Simulation summary

NiFe [Pm-3m]
functional: r2SCAN meta-GGA
formation energy per atom: 0.04 eV atom⁻¹

SmAgGa3 [I-4m2]
functional: MACE-MPA-0 (machine-learned potential)
formation energy per atom: -0.47 eV atom⁻¹

zirconium(IV) silicate (ZrSiO4) [R-3m]
functional: DFT-LDA
formation energy per atom: -2.90 eV atom⁻¹
lab value: ZrSiO4 (I41/amd): formation enthalpy -2034 kJ/mol, or -3.514 eV per atom

MgZn2O3 [P3m1]
functional: r2SCAN meta-GGA
formation energy per atom: -2.04 eV atom⁻¹